Computed values

GGA-PBE run on SnGeSi2S8 in P3 finished: computed direct band gap = 0.933 eV
HSE06@PBE run on Mg2CdZnO4 in P3m1, +1.2% biaxial strain in the (11-20) plane finished: computed direct band gap = 2.080 eV
GGA-PBEsol run on rock-salt KCl finished: computed direct band gap = 4.766 eV [experiment: band gap 8.7 eV]
GW (G₀W₀@PBE) run on anatase-type ZrO2 in I41/amd, -3% biaxial strain in the (110) plane, other dimensions held finished: computed direct band gap = 5.948 eV [experiment: unstrained ZrO2 (monoclinic, P21/c): smallest direct gap 5.3 eV (electron energy loss spectroscopy)]
PBE+SOC run on Ga2AlAs3 in Cm finished: computed direct band gap = 0.729 eV
GW (G₀W₀@PBE) run on zinc-blende GaP finished: computed direct band gap = 2.644 eV [experiment: smallest direct gap 2.78 eV (zincblende, 300 K, at zone centre)]
r2SCAN meta-GGA run on Pb3Hf2SnO9 in Cm finished: computed direct band gap = 3.516 eV
HSE06@PBE run on chalcopyrite BeSiN2, -0.8% uniaxial deformation along [001] finished: computed direct band gap = 4.795 eV
GGA-PBEsol run on rutile TiO2 in P42/mnm, +0.5% biaxial strain in the (001) plane finished: computed direct band gap = 1.877 eV [experiment: unstrained TiO2 (rutile, P42/mnm): smallest direct gap 3.2 eV]
GGA-PBE run on BaSr2Zr3O9 in P4/mmm, on the lattice of BaSr2Ti3O9 finished: computed direct band gap = 3.387 eV
HSE06@PBE run on Zn6S2Se3Te in Cm, -3.6% uniaxial strain along [010], other dimensions held finished: computed direct band gap = 1.958 eV
DFT-LDA run on ferroelectric LiTaO3 in R3c, +2.4% biaxial strain in the (11-20) plane, other dimensions held finished: computed direct band gap = 3.559 eV [experiment: unstrained LiTaO3 (R3c): smallest direct gap 4.9 eV (298 K)]
DFT-LDA run on TiSSe, 2D sheet, in the unit cell of SnSSe finished: computed direct band gap = 0.242 eV
HSE06@PBE run on Li5AuCl6 in C2/m finished: computed direct band gap = 4.397 eV
GGA-PBE run on ordered Ge0.5625Si0.4375 in P3m1, (10-10) biaxial strain, ε = +1% (remark: doubtful: the gap is so narrow that the bands may be crossed or inverted) finished: computed direct band gap = 0.277 eV
GGA-PBEsol run on Cs2Pb2ClBr5 in Fmm2, -2.4% biaxial strain in the (010) plane, other dimensions held finished: computed direct band gap = 1.534 eV
GW (G₀W₀@PBE) run on ordered LiBr0.75Cl0.25 in Pm-3m, applied [001]–[110] shear of +1.12% finished: computed direct band gap = 7.399 eV
HSE06 hybrid DFT run on ordered CuGa0.5In0.5O2 in P-3m1 finished: computed direct band gap = 3.015 eV
RPBE run on BaPdF4 in I4/mcm, under biaxial strain of -2.25% in the (110) plane, other dimensions fixed finished: computed direct band gap = 1.259 eV
DFT-LDA run on GeBi2Sb2Te7 in P3m1, (0001) biaxial strain, ε = +2% finished: computed direct band gap = 0.147 eV
r2SCAN meta-GGA run on In2BAlN4 in I-4, (001) biaxial strain, ε = -2% finished: computed direct band gap = 2.021 eV
HSE06@PBE run on AlS, 2D sheet finished: computed direct band gap = 3.538 eV
GW (G₀W₀@PBEsol) run on MoSTe in R3m finished: computed direct band gap = 1.846 eV
GFN1-xTB (tight binding) run on β-Si3N4, under biaxial strain of +1.5% in the (0001) plane, other dimensions fixed finished: computed direct band gap = 4.881 eV [experiment: unstrained Si3N4 (cubic spinel, Fd-3m): band gap 4.8 eV (powder, soft X-ray absorption and emission spectroscopy)]
DFT-LDA run on ordered BaHf0.5Zr0.5O3 in P4/mmm finished: computed direct band gap = 3.425 eV
GW (G₀W₀@PBE) run on wurtzite BP in P63mc finished: computed direct band gap = 3.605 eV [experiment: BP (F-43m): smallest direct gap 4.25 eV (film, photo- and electroreflectance)]
GGA-PBEsol run on Si2GeO6 in C2 finished: computed direct band gap = 4.667 eV
r2SCAN meta-GGA run on PbTi2SiO6 in P4/mmm finished: computed direct band gap = 2.027 eV
HSE06@PBE run on Mg5HgS6 in P3m1 finished: computed direct band gap = 2.403 eV
HSE06 hybrid DFT run on TiSi2O6 in C222 finished: computed direct band gap = 5.897 eV
HSE06 hybrid DFT run on 2H beta-GaSe, under biaxial strain of +2.4% in the (0001) plane, other dimensions fixed finished: computed direct band gap = 1.215 eV [experiment: unstrained GaSe (P63/mmc): smallest direct gap 1.97 eV (powder, diffuse reflectance)]
GGA-PBE run on Cs2RbInF6 in Fm-3m finished: computed direct band gap = 5.413 eV